DFT results

compound  space group  system  method  result  experimental value
LaAg$_2$In  Fm$\bar{3}$m, no. 225  (110) in-plane biaxial strain of +2.25%  PBE  mean atomic volume 24.3 Å3/atom  unstrained LaAg2In (Fm-3m): volume = 22.90 Å³/atom (diffraction)
MgY$_2$Ge$_2$  P4/mbm, no. 127  +3% biaxial strain in (100), no Poisson relaxation  PBEsol  average nearest-neighbor distance 2.783 angstrom; d$_{min}$(Mg–first shell) 2.858 angstrom; maximum first-shell Mg–neighbour separation r$_{max}$ 2.939 angstrom  -
HfSi$_5$C$_6$  P3m1, no. 156  -  PBE  computed E$_g$ (direct) 1.305 eV  -
Nb$_2$Cu$_3$Ag  R$\bar{3}$m, no. 166  -  PET-OMat-S (machine-learned potential)  shear modulus (VRH average) 52.68 GPa; modulus of elasticity (Hill average) 141.3 GPa; elastic modulus C$_{11}$ 211.5 GPa; elastic modulus C$_{12}$ 121.5 GPa; elastic modulus C$_{13}$ 111.4 GPa; elastic modulus C$_{33}$ 224.8 GPa  -
SrVBi$_2$  I4/mmm, no. 139  (001) in-plane biaxial strain of -0.5%  revPBE  net magnetic moment μ 0.74 μ_B/atom  -
FeNiB$_2$  Pmn2$_1$, no. 31  -  PBEsol  lattice parameter a 3.070 angstrom; b 5.097 angstrom; c 3.931 angstrom; crystallographic density D$_x$ 7.351 g/cc; average nearest-neighbor distance 1.959 angstrom  -
wurtzite-derived ZnSiN$_2$  -  ε_[010] = +3%, uniaxial  PBE+D3(BJ)  electron effective mass m* 0.33 m₀  -
Ba₂LaRuO₆  No. 148  at a pressure of 1.5 GPa  PBE  net magnetic moment μ 0.30 μ_B/atom  -
AsSb  R3m  -  PET-OMAD-S (machine-learned potential)  mean atomic volume 25.0 Å3/atom  AsSb (R-3m): volume = 25.35 Å³/atom (diffraction)
Fe3NiB4  Pmn21  -  SevenNet-0 (machine-learned potential)  lowest zone-center optical phonon frequency (negative if imaginary) 97.28 cm^-1  -
PbSi$_3$C$_2$Ge$_2$  Cmm2, no. 35  -  GFN1-xTB (tight binding)  mean atomic volume 17.3 Å3/atom  -
Pb$_5$STe$_4$  I4/mmm, no. 139  (001) in-plane biaxial strain of +1.5%  PBE  electron effective mass m* 0.20 m₀  -
Cs$_2$SnBrI$_5$  I4mm, no. 107  -  PET-MAD-S 1.6 (machine-learned potential)  mean atomic volume 43.7 Å3/atom  -
Pt$_4$Pd$_2$GeSi$_2$  Immm, no. 71  -  PET-OMat-S (machine-learned potential)  lowest zone-center optical phonon frequency (negative if imaginary) 62.43 cm^-1  -
Mg$_2$SnSiN$_4$  I$\bar{4}$, no. 82  -  PBE  formation energy per atom -0.66 eV per atom  -
spinel ZnCr$_2$Se$_4$  -  -2.4% uniaxial deformation along [111], cell otherwise fixed  PBE  net magnetic moment μ 0.85 μ_B/atom  unstrained ZnCr2Se4 (spinel, Fd-3m): saturation moment per atom = 0.82 μB (in a saturating field, 5 K, magnetometry)